First-principles data

| Crystal | Symmetry | Case | Method | Theoretical E_gap [eV] | experimental value |
|---|---|---|---|---|---|
| Ga7AlSe5S3 | P3m1 | +0.75% biaxial strain in the (0001) plane | HSE06+D3 | 2.07 | - |
| In3Ga4SbAs6 | No. 8 | (001)-plane biaxial strain: -2% | HSE06 hybrid DFT | 0.37 | - |
| In2GaAs3 | No. 12 | +2% biaxial strain in (001), no Poisson relaxation | r2SCAN meta-GGA | 0.00 | - |
| Ru2NiSi2 | No. 156 | - | PBEsol+DMFT | 0.00 | - |
| ZrTaV6 | No. 38 | - | r2SCAN meta-GGA | 0.00 | - |
| C22H18B2 | No. 14 | - | r2SCAN0 | 3.67 | - |
| LaGaAsBi | C2221 | on the lattice of LaGaSbBi | HSE06 hybrid DFT | 0.00 | - |
| Hf2Rh2GaAl | No. 187 | same cell size and shape as Ti2Rh2GaAl | HSE06 hybrid DFT | 0.00 | - |
| Ba3Sr2CaPd3Ag3 | No. 5 | (100)-plane biaxial strain: -2% | HSE06 hybrid DFT | 0.00 | - |
| WCo2Ni | No. 119 | - | PBEsol+DMFT | 0.00 | - |
| Hg7Se5Te2 | No. 160 | (0001)-plane biaxial strain: +1.5% | DFT-LDA | 0.00 | - |
| Sr3V2O8 | No. 5 | (001)-plane biaxial strain: -0.8% | HSE06 hybrid DFT | 5.24 | unstrained Sr3V2O8 (R-3m): band gap = 3.45 eV (powder, 295 K, UV-visible diffuse reflectance) |